Calculated properties

| Compound | Symmetry | System | Method | Remark | Result | experimental value |
|---|---|---|---|---|---|---|
| monoclinic LuHO2 | P21/m | using the DyHO2 cell parameters | PBEsol | - | calculated smallest direct gap 3.598 eV | - |
| orthorhombic CsMg2Ca2As3 | Pmmm | - | r2SCAN | - | calculated smallest direct gap 1.609 eV | - |
| orthorhombic CaZnO2 | Pmmn | - | PBEsol | - | calculated smallest direct gap 2.870 eV | - |
| rhombohedral ordered Cd0.4Zn0.6S0.2Te0.8 | R3m | - | WC | - | calculated smallest direct gap 0.248 eV | - |
| Pb6S5Se | C2/m | +1.6% uniaxial strain along [100] | HSE06 | - | calculated smallest direct gap 0.883 eV; strain energy E_s 1.343 meV/atom; σ_uniaxial (tensile > 0) 1.046 GPa | - |
| rhombohedral Al7PAs2Sb4 | R3m | under an applied pressure of 6 GPa | r2SCAN0 | - | calculated smallest direct gap 2.185 eV | - |
| rhombohedral Pb5Mg2Se2Te5 | R3m | - | HSE06 | - | calculated smallest direct gap 1.000 eV | - |
| tetragonal CO2 | P42/mnm | - | GW (G0W0 from r2SCAN) | - | calculated smallest direct gap 11.21 eV | - |
| La2Sb2O4I3Br | I4mm | - | evGW0@PBEsol | - | calculated smallest direct gap 2.913 eV | - |
| rhombohedral K3Ag3SbAs | R3m | under an applied pressure of 3 GPa | GW (G0W0 from HSE06) | - | calculated smallest direct gap 1.698 eV; median photon energy of the optical transitions 3.706 eV | - |
| orthorhombic ScAgHfSe4 | Imma | - | mBJ | - | calculated smallest direct gap 1.028 eV | - |
| rhombohedral Al6N5As | R3 | +0.5% biaxial strain parallel to (0001) | PBEsol | - | calculated smallest direct gap 1.979 eV | - |
| monoclinic Ga2AlSbSe3 | Cm | - | HSE06 | - | calculated smallest direct gap 0.867 eV | - |
| orthorhombic CSe2 | Pnma | under an applied pressure of 8 GPa | HLE17 | - | calculated smallest direct gap 1.395 eV | - |
| monoclinic ordered Rb0.5K0.5GeH3 | Pm | - | HSE06 | - | calculated smallest direct gap 3.235 eV; polycrystalline shear modulus in the Voigt-Reuss-Hill approximation 6.41 GPa; VRH Young's modulus 16.01 GPa; Poisson's ratio from the Hill-averaged bulk and shear moduli 0.250; v_L (polycrystal) 2.780 km s⁻¹; aggregate shear-wave velocity V_S 1.606 km s⁻¹ | - |
| rhombohedral GeI3 | R-3 | -3% biaxial strain parallel to (10-10) | evGW0@r2SCAN | - | calculated smallest direct gap 4.135 eV | - |
| monoclinic Mg4ZnCdO6 | C2 | - | HSE12 | - | calculated smallest direct gap 4.484 eV | - |
| Cd3BeS2Te2 | Pm | -1.5% biaxial strain in the (001) plane | r2SCAN | - | calculated smallest direct gap 0.774 eV | - |
| rhombohedral Cd5Mg2S6Se | R3m | - | PBEsol | - | calculated smallest direct gap 1.286 eV | - |
| orthorhombic LiSb3O4Br2 | Amm2 | +2% biaxial strain parallel to (100) | HSE06 | - | calculated smallest direct gap 3.342 eV; harmonic mean of the directional hole effective masses 0.977 m₀; strain energy E_s 4.899 meV/atom; average in-plane stress (σ_xx + σ_yy)/2 (tensile > 0) 2.100 GPa | - |
| monoclinic Cd4HfSiO8 | P2/m | - | evGW@r2SCAN | - | calculated smallest direct gap 3.016 eV | - |
| rhombohedral PbHg2MgTe4 | R3m | - | LAK | - | calculated smallest direct gap 0.437 eV | - |
| monoclinic CaK2I4 | C2/m | - | HSE06 | - | calculated smallest direct gap 4.727 eV; harmonic mean of the directional hole effective masses 0.906 m₀ | - |
| tetragonal ordered Ba1.5Ca0.5Ag2SeTeF2 | I4mm | +0.8% biaxial strain parallel to (001) | HSE06 | - | calculated smallest direct gap 1.935 eV; strain energy E_s 0.483 meV/atom; average in-plane stress (σ_xx + σ_yy)/2 (tensile > 0) 0.485 GPa | - |
| trigonal BeSe | P-3m1 | - | rev-vdW-DF2 | - | calculated smallest direct gap 4.095 eV | BeSe (zincblende, F-43m): smallest direct gap 5.5 eV (direct gap at zone centre) |
| tetragonal Na2ZnSiTe4 | I-4 | - | HSE06 | doubtful: it relaxed to a cell whose proportions differ from the given one's by over 8% | calculated smallest direct gap 2.617 eV; harmonic mean of the directional hole effective masses 0.445 m₀ | - |
| HfMo2S8 | P-3m1 | - | rVV10 | - | calculated smallest direct gap 0.728 eV | - |
| orthorhombic LaTaN2O | Fmmm | -0.75% biaxial strain parallel to (001) | PBE0 | - | calculated smallest direct gap 2.344 eV | unstrained LaTaN2O (alloy, Imma): band gap 2.0 eV (optical measurement) |
| monoclinic ordered Sn0.5Ge0.5S0.5Se0.5 | Pm | [100]–[001] shear strain: +1.5% | evGW@r2SCAN | - | calculated smallest direct gap 1.053 eV | - |
| tetragonal ordered W0.75Mo0.25O3 | I4mm | (110)-plane biaxial strain: +2%, cell clamped out of plane | GW (G0W0 from r2SCAN) | - | calculated smallest direct gap 1.089 eV | - |
| monoclinic C6HF5O | Cc | - | PBEsol+D3(BJ) | - | calculated smallest direct gap 2.797 eV | - |
| C6H2Ga2Cl2O4 | P-1 | +1.6% uniaxial strain along [100], other dimensions held | HSE06+D3 | - | calculated smallest direct gap 2.309 eV; strain energy E_s 0.348 meV/atom; σ_uniaxial (tensile > 0) 0.550 GPa | - |